First-principles data

PBEsol run on Gd2O3 (gadolinium(III) oxide) (P-4m2, No. 115) finished: C44 = 28.11 GPa, highest spin magnetic moment among all atomic sites = 6.767 Bohr magnetons, Poisson's ratio (Hill) = 0.320, v_L (polycrystal) = 4.786 km/s, speed of sound (shear waves, polycrystal) = 2.464 km/s, θ_D from elastic constants = 326.5 K; vs expt.: Gd2O3 (C2/m): Debye temperature 362 K (polycrystal, from elastic constants, sonic resonance); Gd2O3 (cubic, Ia-3): Poisson's ratio 0.276 (293 K)
SevenNet-0 (machine-learned potential) run on Pb2TiRuO6 (P4/mmm, No. 123) finished: C44 = 67.58 GPa, Poisson's ratio (Hill) = 0.327, v_L (polycrystal) = 5.435 km/s, speed of sound (shear waves, polycrystal) = 2.757 km/s, θ_D from elastic constants = 395.8 K